Q: What does hybrid DFT (HSE06) give for a 2D form of SnZrS$_2$Se$_2$ (remark: doubtful: the step to a band edge, which was taken from another method's bands, may not hold here)?
A: The computed energy band gap is 0.2 eV.

Q: What does rigid-ion Morse (force field) give for Ba2TiSnO6 [Amm2] (-1% uniaxial strain along [001]) (remark: doubtful)?
A: The atomic volume is 13 Å³/atom.

Task: estimate the DFT (PBEsol) result for Al$_2$GaInN$_4$ [Cm, No. 8].
Answer: lattice parameter along the a axis 11.90 angstrom, unit-cell parameter b 3.223 angstrom, c 5.604 angstrom, density ρ 5.144 g/cm³, mean nearest-neighbour distance 1.929 angstrom and β (conventional cell) 117.8 °

Q: What does GFN1-xTB (tight binding) give for MoNbSSe$_3$ [P3m1, No. 156] (+1% (0001) biaxial strain, out-of-plane dimension fixed) (remark: doubtful: it relaxed to a cell whose proportions differ from the given one's by over 8%)?
A: The N(E) within ~0.2 eV of E$_F$ is 0.796 states/eV per atom, the energy relative to the unstrained structure is 1.743 meV/atom and the average of the two in-plane principal stresses (tension taken as positive) is 1.361 GPa.

Task: estimate the PBE+D3(BJ) result for MoTaS$_4$ [C2/m, No. 12] (remark: doubtful).
Answer: N(E) within ~0.4 eV of E$_F$ 0.426 states/eV per atom

Task: estimate the DFT (PBE) result for HfSnSiO$_6$ [P222$_1$, No. 17] (P2221 configuration, 0% heteroatomic pairs).
Answer: atomic volume 20 Å³/atom

Q: What does r²SCAN+rVV10 give for GeSnS$_3$Se [P3m1, No. 156] (remark: doubtful: the gap is so narrow that the bands may be crossed or inverted)?
A: The computed minimum direct energy gap is 0.836 eV.

Q: What does DFT (PBE) give for B2 ScMg [Pm$\bar{3}$m, No. 221] (relaxed from Pmma)?
A: The N(E) within ~0.4 eV of E$_F$ is 1.084 states/eV per atom and the total energy with respect to the CuPt structure type is -48.70 meV/atom.

Q: What does rev-vdW-DF2 give for purple plague (Al$_2$Au)?
A: The atomic volume is 18 Å³/atom.
In the lab, Al2Au (Fm-3m) shows a volume of 18.00 Å³/atom (diffraction).

Task: estimate the DFT (r2SCAN) result for Al$_6$GaP$_7$ [Cm, No. 8] ((010)-plane biaxial strain: -1%).
Answer: directionally averaged hole effective mass (harmonic mean) 0.361 m₀, energy relative to the unstrained structure 2.495 meV/atom and average of the two in-plane principal stresses (tension taken as positive) -1.946 GPa

Task: estimate the SCAN result for Ir2Pd [I4/mmm] (-1.6% biaxial strain in the (001) plane).
Answer: N(E) within ~0.2 eV of E$_F$ 1.087 states/eV per atom, average Fermi velocity 4.408 10⁵ m/s and average of the two in-plane principal stresses (tension taken as positive) -8.772 GPa

Task: estimate the DFT (PBE) result for Al$_3$CuCo$_2$ [C2/m, No. 12] ((001)-plane biaxial strain: -3.6%).
Answer: computed energy band gap 0.0 eV